{"formula": "TaMoN2", "sg": "P-3m1", "xc": "DFT (r2SCAN)", "electronic DOS in a window of about ±0.2 eV centered on the Fermi energy [states/eV per atom]": 0.389, "average Fermi velocity [10⁵ m/s]": 6.253}
{"formula": "InVCSn", "sg": "P3m1, no. 156", "xc": "PET-OMat-S (machine-learned potential)", "lowest q = 0 optical phonon frequency ν_opt (minus sign if imaginary) [cm-1]": 50.12}
{"formula": "Ti4AlSi3", "sg": "Pm, no. 6", "xc": "DFT (r2SCAN)", "electronic DOS in a window of about ±0.2 eV centered on the Fermi energy [states/eV per atom]": 0.504}
{"formula": "Pd2TeSeS2", "case": "freestanding sheet, -1% biaxial strain in its plane", "xc": "DFT (r2SCAN)", "remark": "doubtful", "E_vac − E_CBM [eV]": 3.93}
{"formula": "ZrCl4", "sg": "P2/c", "case": "at 3 GPa", "xc": "PBE+D2", "conduction-band effective mass [m0]": 1.83}
{"formula": "Ga2SeS", "sg": "P-6m2, no. 187", "case": "-1% uniaxial strain along [1-100]", "xc": "PBE+D3(BJ)", "conduction-band effective mass [m0]": 0.17}
{"formula": "HfZrS2Se2", "sg": "Pm, no. 6", "case": "+2.4% uniaxial strain along [010]", "xc": "PET-OMat-S+D3(BJ) (machine-learned potential)", "remark": "without LO-TO splitting", "highest-frequency Γ mode without LO–TO splitting [cm-1]": 303}
{"formula": "Ti2NbN2", "sg": "R3m", "xc": "DFT-PBE", "cell volume per atom [Å3/atom]": 11.7}
{"formula": "elpasolite cesium lithium yttrium chloride", "case": "-2.4% uniaxial strain along [001]", "expt.": "unstrained Cs2LiYCl6 (Fm-3m): band gap 7.5 eV (estimate from optical spectroscopy)", "xc": "DFT (LDA)", "theoretical minimum direct band gap [eV]": 4.635}
{"formula": "TaNb2CP2", "sg": "Cm", "xc": "SevenNet-l3i5 (machine-learned potential)", "K0 [GPa]": 225}
{"formula": "SnSiO4", "sg": "Cmmm, no. 65", "case": "+2.4% biaxial strain in the (001) plane", "xc": "DFT-PBE", "lowest q = 0 optical phonon frequency ν_opt (minus sign if imaginary) [cm-1]": 151.9}
{"formula": "orthorhombic lanthanum tantalate", "case": "+1.5% biaxial strain in the (001) plane", "expt.": "unstrained LaTaO4 (Cmc21): volume 13.63 Å³/atom (diffraction)", "xc": "DFT-PBE", "cell volume per atom [Å3/atom]": 14.3}
{"formula": "Al2Cu", "sg": "P-3m1", "expt.": "Al2Cu (I4/mcm): volume 14.96 Å³/atom (diffraction)", "xc": "EAM (force field)", "remark": "doubtful: it relaxed to a cell whose proportions differ from the given one's by over 8%", "cell volume per atom [Å3/atom]": 15.2}
{"formula": "wurtzite InP", "sg": "P63mc", "expt.": "InP (F-43m): Debye temperature 425 K (quoted as acoustic-phonon Debye temperature, approximate)", "xc": "DFT-PBE", "Debye temperature from elastic constants [K]": 289.7}
{"formula": "TaWN2", "sg": "P3m1, no. 156", "case": "+4.5% biaxial strain in the (0001) plane", "xc": "DFT (LDA)", "electronic DOS in a window of about ±0.2 eV centered on the Fermi energy [states/eV per atom]": 0.606, "average Fermi velocity [10⁵ m/s]": 3.399}
{"formula": "CaNiH3", "sg": "Pm-3m", "xc": "DFT-PBEsol", "formation enthalpy [eV per atom]": -0.56}
{"formula": "hexagonal nickel(II) selenide", "sg": "P63/mmc, no. 194", "expt.": "volume 15.51 Å³/atom (diffraction)", "xc": "DFT-PBEsol", "cell volume per atom [Å3/atom]": 14.7}
{"formula": "WO3", "sg": "P4/nmm", "expt.": "a = 5.25, c = 3.915 Å (α (tetragonal), phase stable 720 to 900 C); WO3 (P21/c): density 7.27 g/cm³", "xc": "DFT-PBEsol", "length of lattice vector a [Å]": 5.314, "c [Å]": 3.938, "mass per unit volume [g cm⁻³]": 6.925}
{"formula": "GeSi3", "sg": "R3m, no. 160", "case": "-2.4% uniaxial strain along [0001]", "xc": "DFT-PBE", "theoretical band-gap energy [eV]": 0.31}
{"formula": "MnCoS2", "sg": "R-3m", "case": "+2% uniaxial strain along [0001]", "xc": "WC", "theoretical band-gap energy [eV]": 0.00}
{"formula": "KBi2", "sg": "Fd-3m", "case": "+2.4% biaxial strain in the (001) plane", "xc": "DFT-PBEsol", "remark": "doubtful: the k-mesh, or the interpolation on it, may be too coarse", "energy difference ΔE with respect to the unstrained lattice [meV per atom]": 1.180, "mean in-plane stress σ∥ (positive = tensile) [GPa]": 0.544}
{"formula": "magnesium germanium nitride", "sg": "R-3m, no. 166", "xc": "DFT-PBEsol", "K0 [GPa]": 198}
{"formula": "tetragonal PbVO3", "case": "spins alternating (100) planes", "xc": "PBE+D3(BJ)", "theoretical band-gap energy [eV]": 0.20}
{"formula": "MgS3", "sg": "Pmm2, no. 25", "xc": "DFT (r2SCAN)", "remark": "doubtful: it includes the strain energy of another functional's geometry", "formation enthalpy [eV per atom]": -0.52}
{"formula": "In6PAs4Sb", "sg": "R3, no. 146", "xc": "MACE-MPA-0 (machine-learned potential)", "lowest q = 0 optical phonon frequency ν_opt (minus sign if imaginary) [cm-1]": 45.06}
{"formula": "CrFePtNi", "sg": "P4mm, no. 99", "case": "on the lattice of MoFePtNi", "xc": "DFT-PBEsol", "electronic DOS in a window of about ±0.2 eV centered on the Fermi energy [states/eV per atom]": 1.060, "average Fermi velocity [10⁵ m/s]": 2.582, "DOS spin polarization near EF [%]": -11.33, "max. atomic spin moment ms [μB]": 2.876}
{"formula": "PbBrI", "sg": "P3m1, no. 156", "xc": "rev-vdW-DF2", "cell volume per atom [Å3/atom]": 38.7}
{"formula": "Ge2Ga2S5", "sg": "P-3m1, no. 164", "xc": "DFT (LDA)", "electronic DOS in a window of about ±0.2 eV centered on the Fermi energy [states/eV per atom]": 0.126}
{"formula": "CaNiSi2O6", "sg": "C2/c", "xc": "DFT (r2SCAN)", "max. atomic spin moment ms [μB]": 1.720}
{"formula": "AlB2N2P", "sg": "P-6m2", "case": "at 3 GPa", "xc": "r²SCAN+D3(BJ)", "remark": "doubtful: the gap is so narrow that the bands may be crossed or inverted", "theoretical band-gap energy [eV]": 0.03}
{"formula": "CoNi3Si8", "sg": "Cmmm, no. 65", "case": "+3% uniaxial strain along [010]", "xc": "DFT (LDA)", "electronic DOS in a window of about ±0.4 eV centered on the Fermi energy [states/eV per atom]": 0.214}
{"formula": "rock-salt ScN", "sg": "Fm-3m", "xc": "WC", "electronic DOS in a window of about ±0.2 eV centered on the Fermi energy [states/eV per atom]": 0.025}